NaCu₂NbS₄ [P4̄2m] by r2SCAN+rVV10 => cell volume per atom 25.3 Å³ per atom [measured: NaCu2NbS4 (Ama2): volume 23.40 Å³/atom (150 K, diffraction)]
FeOs [Pm-3m] by DFT (r2SCAN) => cell volume per atom 12.9 Å³ per atom
Cu2MgHfSe4 [Pm] by DFT (r2SCAN) => cell volume per atom 20.9 Å³ per atom
PdSe₂ [Pa3̄] by DFT (r2SCAN) => cell volume per atom 20.2 Å³ per atom [measured: PdSe2 (Pbca): volume 21.20 Å³/atom (diffraction)]
PtSi2As2 [Cc] by DFT (r2SCAN) => cell volume per atom 18.9 Å³ per atom
CoTe₂ [C2/m] by r2SCAN+rVV10 => cell volume per atom 21.7 Å³ per atom [measured: CoTe2 (Pnnm): volume 21.60 Å³/atom (diffraction)]
Fe₂CoAl [F4̄3m] by DFT (r2SCAN) => cell volume per atom 11.7 Å³ per atom
RbAg₂VS₄ [Ama2] by r2SCAN+rVV10 => cell volume per atom 25.4 Å³ per atom
LiCdGa [P6₃/mmc] by DFT (r2SCAN) => cell volume per atom 18.6 Å³ per atom
wurtzite-derived ZnSiN₂ by DFT (r2SCAN) => cell volume per atom 10.3 Å³ per atom
AgScOBr [Pmmn] by r2SCAN+rVV10 => cell volume per atom 21.1 Å³ per atom
SrLaAgBr₆ [P6̄] by DFT (r2SCAN) => cell volume per atom 29.0 Å³ per atom
Rb2AuP [Cmcm] by r2SCAN+rVV10 => cell volume per atom 30.2 Å³ per atom
chalcopyrite CuAlSe₂ by DFT (r2SCAN) => cell volume per atom 21.6 Å³ per atom [measured: volume 21.54 Å³/atom (diffraction)]
HgIn₃ [Pm3̄m] by DFT-PBEsol => cell volume per atom 24.7 Å³ per atom
LiMgF₃ [P2₁/c] by DFT-PBEsol => cell volume per atom 10.1 Å³ per atom
HgZn2Cl6 [C2] by r2SCAN+rVV10 => cell volume per atom 25.5 Å³ per atom
CsPb₂S₂F [Cm] by DFT (r2SCAN) => cell volume per atom 28.4 Å³ per atom
Li4ScTeBr5 [C2/m] by DFT (r2SCAN) => cell volume per atom 24.6 Å³ per atom
Ba₄Sb₅I₂ [I4/mmm] by optB86b-vdW => cell volume per atom 36.9 Å³ per atom
TiVReOs [F4̄3m] by DFT (r2SCAN) => cell volume per atom 14.2 Å³ per atom
Ba₂Al₂GeSi [P6̄m2] by DFT (r2SCAN) => cell volume per atom 28.1 Å³ per atom
TaNbSe₂Cl₂ [Pmn2₁] by optB86b-vdW => cell volume per atom 20.8 Å³ per atom
Li₄WO₅ [I4/m] by DFT (r2SCAN) => cell volume per atom 8.7 Å³ per atom